First-principles data

hexagonal AsSCl [P6$_3$mc] | PET-MAD-S 1.6+D3(BJ) (machine-learned potential) | bulk modulus B$_0$ 28 GPa
monoclinic WAlO$_4$ [C2/m], +4.5% shear strain between [100] and [010] | DFT-PBEsol | energy relative to the unstrained structure 9.102 meV atom⁻¹ | σ$_{shear}$ 6.527 GPa
L12 Ag$_3$In, +5.4% shear strain between [110] and [001] | DFT-HSE06 (remark: doubtful) | energy relative to the unstrained structure 8.651 meV atom⁻¹
tetragonal BaCu$_2$S$_2$ [I4$_1$/amd], -3% biaxial strain in the (001) plane | r2SCAN+D3(BJ) | computed electronic band gap 1.67 eV [measured: unstrained BaCu2S2 (phase not stated): band gap 2.3 eV]
monoclinic Ag$_2$CdSiSTe$_3$ [Cm] | DFT-r2SCAN (remark: without LO-TO splitting) | highest optical phonon frequency at Γ 454 cm-1
tetragonal VRhGa [I4mm] | DFT-r2SCAN | mean density of states in a window of roughly ±0.2 eV centred on E$_F$ 0.754 states/eV per atom | mean magnitude of the group velocity on the Fermi surface 2.932 10⁵ m/s | ħω_p (directional average) 3.959 eV | basal-plane Drude plasma energy ħω_p 3.416 eV | intraband plasma frequency ω$_p$ (E ∥ c) 4.867 eV | ρ × λ (directional average) 11.04 10⁻¹⁶ Ω m²
rhombohedral TiSnPtS$_6$ [R3], +1.2% biaxial strain in the (0001) plane | HSE06+D3(BJ) | lowest q = 0 optical phonon frequency ν$_{opt}$ (minus sign if imaginary) 26.01 cm-1
orthorhombic NbPt$_2$ [Immm] | DFT-HSE06 | volume per atom 15.6 Å^3/atom [measured: volume 15.60 Å³/atom (diffraction)]
Mg2NbRh4In [P4/mmm] | LAK (remark: doubtful: the average over energy may be far from the value at the Fermi level itself, and can even change the other way) | mean density of states in a window of roughly ±0.2 eV centred on E$_F$ 0.281 states/eV per atom
rhombohedral Zr$_2$VW [R$\bar{3}$m] | HSEsol | magnetization M 0.00 μB/atom
NbVMo2 [P4/mmm] | DFT-HSE06 | formation energy per atom -0.09 eV per atom
La2Zn2PSbO2 [P4mm], +3% uniaxial strain along [100], other dimensions held | PET-OMAD-S (machine-learned potential) (remark: without LO-TO splitting) | highest optical phonon frequency at Γ 357 cm-1
zinc-blende HgSe [F$\bar{4}$3m], -3% biaxial strain in the (111) plane | SCAN | volume per atom 28.2 Å^3/atom [measured: unstrained HgSe (F-43m): volume 27.98 Å³/atom (diffraction)]
BaSbAsO6 [P312], at 16 GPa | DD-r2SCANH | computed electronic band gap 7.23 eV
SrZrCu2Zn2 [P-3m1], on the lattice of SrZrPt2Zn2 | r2SCAN+SOC | mean density of states in a window of roughly ±0.2 eV centred on E$_F$ 0.670 states/eV per atom
tetragonal Co$_4$Pd$_5$ [I4/mmm] | MACE-MPA-0 (machine-learned potential) | formation energy per atom 0.06 eV per atom
trigonal ordered Sc$_{0.25}$In$_{0.25}$Ga$_{0.5}$N [P3m1] | DFT-PBEsol (remark: without LO-TO splitting) | highest optical phonon frequency at Γ 677 cm-1
CuC2NH2Br [P-1], +2.4% biaxial strain in the (010) plane, other dimensions held | HSE06+D3(BJ) (remark: without LO-TO splitting) | highest optical phonon frequency at Γ 3222 cm-1
monoclinic Mg$_4$ZnCdS$_6$ [C2/m], at 5 GPa | DFT (LDA) | computed electronic band gap 1.56 eV
gamma-FeSi$_2$, +0.5% biaxial strain in the (111) plane | r2SCAN-L | volume per atom 12.9 Å^3/atom [measured: unstrained FeSi2 (P4/mmm): volume 12.88 Å³/atom (diffraction)]
LiGaSSe [I212121], -1% biaxial strain in the (010) plane | SevenNet-0 (machine-learned potential) | energy relative to the unstrained structure 0.741 meV atom⁻¹ | direction-averaged in-plane stress σ$_{ip}$ (positive for tension) -0.539 GPa
orthorhombic TaRuO$_4$ [Cmmm] | mBEEF | volume per atom 11.3 Å^3/atom
rhombohedral Ni$_3$C, -1% uniaxial strain along [11-20] | MACE-MPA-0 (machine-learned potential) | volume per atom 9.7 Å^3/atom
tetragonal Bi$_2$O$_2$Se [I4/mmm], -1% uniaxial strain along [100] | DFT-r2SCAN (remark: without LO-TO splitting) | highest optical phonon frequency at Γ 438 cm-1
monoclinic Sc$_3$Tl$_2$InS$_6$ [C2/m] | PET-MAD-S 1.6 (machine-learned potential) | polycrystalline shear modulus in the Voigt-Reuss-Hill approximation 29.60 GPa | E$_{VRH}$ 73.28 GPa | ν$_{VRH}$ 0.238 | longitudinal wave speed c$_L$ in a polycrystal 4.123 km s⁻¹ | polycrystalline transverse sound velocity 2.418 km s⁻¹ | elastic Debye temperature θ$_D$ 279.6 K
orthorhombic ordered In$_{0.2}$Al$_{0.8}$Sb [Imm2] | PET-OMat-S (machine-learned potential) | volume per atom 31.4 Å^3/atom
orthorhombic Ba$_2$CaS$_3$ [Immm] | DFT-r2SCAN | formation energy per atom -2.40 eV per atom
tetragonal Ti$_5$Re$_3$ [P4/mmm] | DFT-PBEsol | formation energy per atom -0.31 eV per atom
cubic CH$_4$ [I$\bar{4}$3m], at 1 GPa | vdW-DF3-opt2 (remark: doubtful: the pseudopotential, basis or grid may have caused an error) | volume per atom 7.9 Å^3/atom
NiTi [P21/m], +2.4% shear strain between [100] and [010] | PBEsol+DMFT | long-time d-shell moment in the paramagnet (maximum over sites) 0.117 μ_B | largest equal-time local magnetic moment of any d shell 1.632 μ_B | quasiparticle mass enhancement 1.213
NbAgGa2 [P4/mmm] | vdW-DF3-opt1 | computed electronic band gap 0.00 eV
Ba3CaS4 [P4/mmm] | DFT-PBEsol (remark: doubtful) | directionally averaged hole effective mass (harmonic mean) 0.554 m₀